Calculations on spinel cadmium indium selenide (uniaxial strain ε = +2.4% along [111]) with PBE yield a volume of 28 Å³ per atom.

Calculations on Hf1 O8 Ti2 V1 (P2) (lattice parameters set to HfZrTi2O8 values) with PBEsol yield a mean distance to the nearest neighbour of 1.917 Å and a mean distance from the V site to its 6 nearest neighbours of 1.977 Å.

With rev-vdW-DF2, we obtain for Pt2 S6 Sn1 (P-31m) ((0001) biaxial strain, ε = -2%) an energy relative to the unstrained cell of 9.657 meV/atom and a mean in-plane stress, positive in tension of -3.747 GPa.

With rev-vdW-DF2, we obtain for B1 In1 Sb2 (Pmma) a volume of 27 Å³ per atom.

Calculations on δ-titanium nitride with PBE yield an elastic constant C44 of 166.6 GPa, a Poisson's ratio (Hill average) of 0.223, a longitudinal speed of sound in a polycrystal of 9.948 km/s, a transverse speed of sound in a polycrystal of 5.941 km/s and an elastic Debye temperature of 921.9 K. When it is measured, the C44 is 163 GPa (cubic), the Poisson's ratio is 0.25, the longitudinal speed of sound is 9.4 km/s (Brillouin scattering), the transverse speed of sound is 5.72 km/s (Brillouin scattering) and the Debye temperature is 636 K (B1, calorimetric, computed per mole of metal atoms only, low-temperature specific heat).

With LDA, we obtain for Ag1 Ge1 Tm1 (P-62m) ((0001) biaxial strain, ε = -3%) a volume of 19 Å³ per atom.

Calculations on Al2 As1 P1 (R3m) (lattice parameters set to Ga2PAs values) with PBEsol yield an elastic constant C33 of 159.1 GPa, an elastic constant C44 of 37.37 GPa, a Poisson's ratio (Hill average) of 0.284, a longitudinal speed of sound in a polycrystal of 6.734 km/s, a transverse speed of sound in a polycrystal of 3.699 km/s and an elastic Debye temperature of 442.6 K.

Calculations on fcc palladium with LDA yield a volume of 14 Å³ per atom. Measurements on Pd (Fm-3m) find a volume of 14.71 Å³/atom (diffraction).